Computed values

Formula & Space group & System & Theory & Result & observed \\
\hline
BeCdSn2As4 & I-42m & (102) surface & r²SCAN+rVV10 & surface formation energy 0.80 J m⁻² & - \\
AlSiTe$_{3}$ & No. 162 & - & r²SCAN+D4 & mass density 4.95 g/cm³; energy above the convex hull of competing phases -8 meV atom⁻¹ & - \\
GaNb$_{4}$Se$_{8}$ & No. 216 & - & r2SCAN & formation energy -0.97 eV atom⁻¹ & - \\
K3AgSn3Se8 & P4/nbm & - & r²SCAN+rVV10 & shear elastic modulus 13 GPa; Young's modulus E 32 GPa & - \\
SrPbLa8Si6O26 & P3 & - & an optimally tuned hybrid with spin-orbit coupling & calculated band gap 6.24 eV & - \\
trivanadium silicide(101) slab & No. 86 & - & r2SCAN & electron work function 4.15 eV & V3Si (A15 (beta-tungsten structure), Pm-3n): work function 4.4 eV ((001) face, previous measurement quoted) \\
alpha-magnesium orthogermanate & - & - & HSE06 & volume per atom 10.9 Å3/atom & Mg2GeO4 (Fd-3m): volume 10.01 Å³/atom (diffraction) \\
MgAgAs-type hafnium nickel stannide & - & - & r²SCANh & calculated minimum direct energy gap 1.78 eV; calculated band gap in the presence of spin-orbit coupling 0.70 eV; mass density 10.60 g/cm³; energy above the convex hull of competing phases -223 meV atom⁻¹ & band gap 0.49 eV (roughly, above 200 K, from the activation of conduction, on a single crystal), density 10.5 g/cm³ (AgAsMg type, powder, X-ray density) \\